Simulation summary

Formula	Symmetry	Case	Method	Remark	Result	observed
rock salt MgS	-	-	HSE06	-	calculated E_gap 3.81 eV	-
In24HfAs7Se24	P1, triclinic	-	r²SCAN+rVV10	-	ΔHf -0.53 eV per atom	-
Sc5Ni4Si6	Immm, orthorhombic	(011) face, spin polarization neglected	PBEsol	-	specific surface energy 1.71 J/m^2	-
CoSi3P3	P2_1, monoclinic	-	DD-r²SCANH	-	calculated E_gap 1.78 eV	band gap 1.46 eV (powder, diffuse reflectance)
Ag2AlBSe4	I-4	-	r²SCAN+rVV10	-	mass per unit volume 5.49 g/cm³; E_compound − E_competing phases 33 meV/atom; energy of cohesion 3.81 eV per atom	-
Ca2FeNi16	R3m, rhombohedral	-	r2SCAN	-	ΔE for the lowest-energy site swap of two unlike atoms 0.08 eV	-
ThTi2O6	C2/c, monoclinic	-	r2SCAN	-	ΔHf -3.61 eV per atom	ThTi2O6 (C2/m): formation enthalpy -3097 kJ/mol (298 K, oxide melt drop solution calorimetry)
RuGe2	C2/m, monoclinic	(20-1) face	RPBE	-	energy of adsorption of CO (GGA-RPBE) -0.45 eV; energy of adsorption of COOH (GGA-RPBE) -0.29 eV; ΔE_CO* − ΔE_COOH* calculated with RPBE -0.16 eV	-
Bi2PdO4	P4/ncc, tetragonal	-	r2SCAN	-	volume 15.9 Å3/atom	volume 15.68 Å³/atom (diffraction)
AgVTeO6	P-31c	-	r2SCAN	-	magnetic moment 0.00 Bohr magnetons per atom	-
CaZn11	I4_1/amd, tetragonal	(210) face	RPBE	relaxed again to a volume 9% larger than its try's	ΔE_O (RPBE) -0.38 eV; energy of adsorption of CO (GGA-RPBE) -0.33 eV; RPBE-calculated ΔE_ads(O) − ΔE_ads(CO) -0.05 eV	-
AcAgOSe	P4/nmm, tetragonal	-	HSE06	-	calculated minimum direct band gap 1.93 eV; calculated band gap in the presence of spin-orbit coupling 1.78 eV; mass per unit volume 8.35 g/cm³; E_compound − E_competing phases -67 meV/atom	-